{"formula": "tetragonal ordered Mg₀.₂Zn₀.₈Se₀.₄Te₀.₆", "sg": "I4̄m2", "xc": "DFT (PBEsol)", "mean atomic volume [Å³/atom]": 26.4}
{"formula": "La6IrO12", "sg": "R-3", "case": "+2.4% uniaxial strain along [0001]", "xc": "DFT (r2SCAN)", "mean atomic volume [Å³/atom]": 16.2}
{"formula": "monoclinic ordered Cd₀.₂₅Zn₀.₅Hg₀.₂₅Se₀.₂₅Te₀.₇₅", "sg": "Cm", "xc": "BEEF-vdW", "mean atomic volume [Å³/atom]": 32.2}
{"formula": "BeO", "sg": "F-43m", "case": "-1% biaxial strain in the (110) plane", "xc": "Tersoff (force field)", "mean atomic volume [Å³/atom]": 7.3, "measured": "unstrained BeO (P63mc): volume 6.90 Å³/atom (diffraction)"}
{"formula": "orthorhombic BaZnCdO₃", "sg": "Imm2", "xc": "MACE-MPA-0 (machine-learned potential)", "mean atomic volume [Å³/atom]": 15.5}
{"formula": "orthorhombic Ta₃In", "sg": "Cmmm", "xc": "r2SCAN+SOC", "mean atomic volume [Å³/atom]": 18.8}
{"formula": "hexagonal TiS", "sg": "P6̄m2", "xc": "MS-PBEl", "mean atomic volume [Å³/atom]": 14.9, "measured": "TiS (R-3m): volume 14.86 Å³/atom (diffraction)"}
{"formula": "tetragonal LaMnFeSn₂", "sg": "I4̄m2", "xc": "DFT (PBEsol)", "remark": "not the ground state", "mean atomic volume [Å³/atom]": 21.4}
{"formula": "orthorhombic Zr₃MoPd₂Si₃", "sg": "Amm2", "xc": "DFT (r2SCAN)", "mean atomic volume [Å³/atom]": 16.6}
{"formula": "orthorhombic CaAuAgSiGe", "sg": "C222₁", "xc": "hybrid DFT (HSE06)", "mean atomic volume [Å³/atom]": 19.7}
{"formula": "orthorhombic ordered Ta₀.₅Nb₀.₅W₃", "sg": "Cmmm", "xc": "DFT (PBEsol)", "mean atomic volume [Å³/atom]": 16.1}
{"formula": "orthorhombic IrPtO₄", "sg": "Cmmm", "xc": "MACE-MPA-0 (machine-learned potential)", "mean atomic volume [Å³/atom]": 11.2}
{"formula": "rhombohedral MnCr₂SnO₆", "sg": "R3", "xc": "MACE-MPA-0 (machine-learned potential)", "mean atomic volume [Å³/atom]": 11.3}
{"formula": "tetragonal Ag₂CuVTe₄", "sg": "P4̄2m", "xc": "DFT (PBEsol)", "mean atomic volume [Å³/atom]": 28.5}
{"formula": "Bi2Te3-type In₂Te₃", "sg": "R3̄m", "xc": "rVV10", "mean atomic volume [Å³/atom]": 32.2, "measured": "In2Te3 (F-43m): volume 35.18 Å³/atom (diffraction)"}
{"formula": "monoclinic Al₂Si₂O₇", "sg": "C2/m", "xc": "hybrid DFT (HSE06)", "mean atomic volume [Å³/atom]": 9.7}
{"formula": "K2AgSb", "sg": "Cmcm", "case": "-1.5% uniaxial strain along [100]", "xc": "hybrid DFT (HSE06)", "mean atomic volume [Å³/atom]": 34.6, "measured": "unstrained K2AgSb (C2221): volume 33.97 Å³/atom (diffraction)"}
{"formula": "tetragonal CaScSb", "sg": "P4/nmm", "xc": "optB88-vdW", "mean atomic volume [Å³/atom]": 26.9}
{"formula": "ThSe2Cl2", "sg": "C2/m", "case": "-3% biaxial strain in the (001) plane", "xc": "r2SCAN+D3(BJ)", "mean atomic volume [Å³/atom]": 28.5}
{"formula": "monoclinic B₈P₅Sb₃", "sg": "Pm", "xc": "DFT (PBEsol)", "mean atomic volume [Å³/atom]": 13.7}
{"formula": "orthorhombic NbRuIrCo", "sg": "Pmmm", "case": "under 1.5 GPa", "xc": "optB88-vdW", "mean atomic volume [Å³/atom]": 14.0}
{"formula": "orthorhombic Sn₂Pb₂CGe₃", "sg": "Pmm2", "xc": "hybrid DFT (HSE06)", "mean atomic volume [Å³/atom]": 26.5}
{"formula": "tetragonal ordered InAs₀.₈Sb₀.₂", "sg": "I4̄m2", "case": "+1.6% [001] uniaxial strain", "xc": "SOGGA", "mean atomic volume [Å³/atom]": 29.3}
{"formula": "rhombohedral KGdTe₂", "sg": "R3̄m", "case": "-0.8% [0001] uniaxial strain", "xc": "DFT (PBEsol)", "mean atomic volume [Å³/atom]": 34.7, "measured": "unstrained KGdTe2 (R-3m): volume 35.66 Å³/atom (diffraction)"}